| formula | symmetry | case | method | result | expt. |
|---|---|---|---|---|---|
| CsCl-type CoSi | Pm-3m | +3.6% biaxial strain in the (111) plane, other dimensions held | LDA | calculated band gap 0.00 eV | - |
| In2AlNSb2 | P3m1 | at 2 GPa | GGA-PBEsol | volume 24.7 Å³ per atom | - |
| FeSi-type OsSi | P213 | -2% biaxial strain in the (111) plane | GGA-PBEsol | lowest optical phonon at the zone centre (negative if imaginary) 116.2 cm⁻¹ | - |
| Zr3Mo2N5 | R-3m | -1.5% biaxial strain in the (0001) plane | optB88-vdW | density of states within about 0.2 eV of the Fermi level 0.458 states/eV per atom | - |
| BaMnSb2 | I4/mmm | +1.5% uniaxial strain along [110], other dimensions held | r²SCAN | mean distance to the nearest neighbour 3.077 Å; shortest distance from Mn to its first shell of neighbours 2.778 Å; longest distance from Mn to its first shell of neighbours 2.778 Å | - |
| V2CN | P-3m1 | spins ferromagnetic | GGA-PBE | calculated band gap 0.00 eV | - |
| CaCdZnSe3 | P3m1 | - | MACE-MPA-0 (machine-learned potential) | lowest optical phonon at the zone centre (negative if imaginary) 21.65 cm⁻¹ | - |
| YInGa2O6 | P-3m1 | -1.5% biaxial strain in the (0001) plane | LAK | calculated band gap 2.89 eV | - |
| MoPdGe | P4/nmm | - | rev-vdW-DF2 | volume 16.3 Å³ per atom | - |
| SnO2 | P3221 | - | r²SCAN | mean electron mass 0.33 electron masses | SnO2 (P42/mnm): electron mass = 0.3 m_e (density-of-states) |
| Hg5Zn3S7Se | P3m1 | - | Stillinger-Weber (force field) | lowest optical phonon at the zone centre (negative if imaginary) 22.29 cm⁻¹ | - |
| MgPbS2 | Pmmn | -2% uniaxial strain along [100] | GGA-PBEsol | volume 21.5 Å³ per atom | - |
| TaW3S7Se | P3m1 | +4.5% shear strain between [1-100] and [0001] | optB88-vdW | density of states within about 0.4 eV of the Fermi level 0.177 states/eV per atom | - |
| WReS2Te2 | P-6m2 | - | GGA-PBE | density of states within about 0.2 eV of the Fermi level 0.407 states/eV per atom | - |
| Nb3MoRu4 | Pmmm | at 10 GPa | r²SCAN | longest distance from Mo to its first shell of neighbours 2.964 Å; change in volume -3.714 % | - |
| AlB2-type LuB2 | P6/mmm | -0.5% biaxial strain in the (0001) plane | r²SCAN | volume 11.1 Å³ per atom | unstrained LuB2 (P6/mmm): volume = 11.26 Å³/atom (diffraction) |